{"formula": "(NH4)2AlB5O10·4H2O", "sg": "#20", "xc": "r²SCAN", "cell volume per atom [Å3/atom]": 8.9, "measured": "volume 9.12 Å³/atom (293 K, diffraction)"}
{"formula": "Zr2MoGa", "sg": "#123", "xc": "r²SCAN", "cell volume per atom [Å3/atom]": 18.6}
{"formula": "Ba2AuGa5", "sg": "#63", "xc": "r²SCAN", "cell volume per atom [Å3/atom]": 25.4}
{"formula": "LaAgAu2Al2", "sg": "#164", "xc": "r²SCAN", "cell volume per atom [Å3/atom]": 20.5}
{"formula": "RbIn2AcI6", "sg": "#146", "xc": "r2SCAN+rVV10", "cell volume per atom [Å3/atom]": 49.0}
{"formula": "KTm2Cu3Se5", "sg": "#63", "xc": "r²SCAN", "cell volume per atom [Å3/atom]": 22.1}
{"formula": "CsSrSbSe4", "sg": "#11", "xc": "r2SCAN+rVV10", "cell volume per atom [Å3/atom]": 34.6}
{"formula": "Pt3Ga5Si", "sg": "#15", "xc": "r²SCAN", "cell volume per atom [Å3/atom]": 17.1}
{"formula": "FrCeAuSe3", "sg": "Cmcm", "xc": "r2SCAN+rVV10", "cell volume per atom [Å3/atom]": 30.6}
{"formula": "Cs3PuO4(OH)2·3H2O", "sg": "C2/c", "xc": "r2SCAN+U", "cell volume per atom [Å3/atom]": 13.7, "measured": "volume 13.76 Å³/atom (293 K, diffraction)"}
{"formula": "MnIn2CrO6", "sg": "P1", "xc": "r2SCAN+U", "cell volume per atom [Å3/atom]": 11.2}
{"formula": "Mg5Ag2", "sg": "#15", "xc": "r²SCAN", "cell volume per atom [Å3/atom]": 19.9}
{"formula": "Ce4WO10", "sg": "#87", "xc": "r2SCAN+U", "cell volume per atom [Å3/atom]": 12.7}
{"formula": "Sc2Au2Ga", "sg": "#127", "xc": "r²SCAN", "cell volume per atom [Å3/atom]": 19.4}
{"formula": "SrTcO3", "sg": "Imma", "xc": "r²SCAN", "cell volume per atom [Å3/atom]": 12.4}
{"formula": "C12H10N2PtS2", "sg": "#15", "xc": "r2SCAN+rVV10", "cell volume per atom [Å3/atom]": 10.8}
{"formula": "CaAu4Ga2Sn", "sg": "#166", "xc": "r²SCAN", "cell volume per atom [Å3/atom]": 20.7}
{"formula": "Na2UTiSe4", "sg": "P2/m", "xc": "r²SCAN", "cell volume per atom [Å3/atom]": 24.2}
{"formula": "TaCo3Zn2", "sg": "#65", "xc": "r²SCAN", "cell volume per atom [Å3/atom]": 12.5}
{"formula": "MgPt6Sb", "sg": "Fm-3m", "xc": "r²SCAN", "cell volume per atom [Å3/atom]": 15.8}
{"formula": "NaLi2PdF8", "sg": "#10", "xc": "r²SCAN", "cell volume per atom [Å3/atom]": 11.7}
{"formula": "SrScS2F", "sg": "P4/mmm", "xc": "r²SCAN", "cell volume per atom [Å3/atom]": 20.7}
{"formula": "RbSn2(PO4)3", "sg": "R-3", "xc": "r²SCAN", "cell volume per atom [Å3/atom]": 13.4, "measured": "volume 13.39 Å³/atom (293 K, diffraction)"}
{"formula": "Na2CaBiH", "sg": "P4/mmm", "xc": "r²SCAN", "cell volume per atom [Å3/atom]": 22.5}